First-principles data

At the r²SCAN+U level, InGeWO6 (P42nm) shows a max. atomic-sphere spin moment ms of 0.45 μ_B, an average spin splitting within 1 eV below the valence band maximum of 0.066 eV, an average spin splitting in the lowest 1 eV of unoccupied states of 0.10 eV and a relative energy of the lowest-lying non-altermagnetic spin structure (lowest altermagnet taken as zero) of 3.5 meV per magnetic atom.

According to r²SCAN+U, alpha-Cr2CaO4 has a max. atomic-sphere spin moment ms of 2.43 μ_B and a relative energy of the lowest-lying non-altermagnetic spin structure (lowest altermagnet taken as zero) of -4.3 meV per magnetic atom. Experimentally, Cr2CaO4 (Pnma) has an ordered moment of 2.88 μB (for Cr, 1.5 K, neutron powder diffraction).

According to r²SCAN+U, MgInVO4 (C2/m) has a max. atomic-sphere spin moment ms of 1.58 μ_B and a relative energy of the lowest-lying non-altermagnetic spin structure (lowest altermagnet taken as zero) of -1.2 meV per magnetic atom.

At the r2SCAN meta-GGA level, Ti3NiGa2 (P4/mmm) shows a max. atomic-sphere spin moment ms of 0.47 μ_B.

At the r²SCAN+U level, FeZnBi2O6 (R3) shows a max. atomic-sphere spin moment ms of 3.90 μ_B.

At the r²SCAN+U level, CuPF7 (Imma) shows a max. atomic-sphere spin moment ms of 0.80 μ_B, an average spin splitting within 1 eV below the valence band maximum of 0.030 eV, an average spin splitting in the lowest 1 eV of unoccupied states of 0.015 eV and a relative energy of the lowest-lying non-altermagnetic spin structure (lowest altermagnet taken as zero) of 0.0 meV per magnetic atom.

At the r2SCAN meta-GGA level, RhRbCsF6 (P3m1) shows a max. atomic-sphere spin moment ms of 0.59 μ_B.

At the r2SCAN meta-GGA level, dhcp Gd shows a max. atomic-sphere spin moment ms of 7.70 μ_B, an average spin splitting within 1 eV below the valence band maximum of 0.031 eV, an average spin splitting in the lowest 1 eV of unoccupied states of 0.031 eV, a maximum current spin polarization of 0.0 % and a relative energy of the lowest-lying non-altermagnetic spin structure (lowest altermagnet taken as zero) of 9.2 meV per magnetic atom. Experiment gives Gd (phase not stated) an ordered moment of 7 μB (for Gd, 4.2 K, neutron diffraction).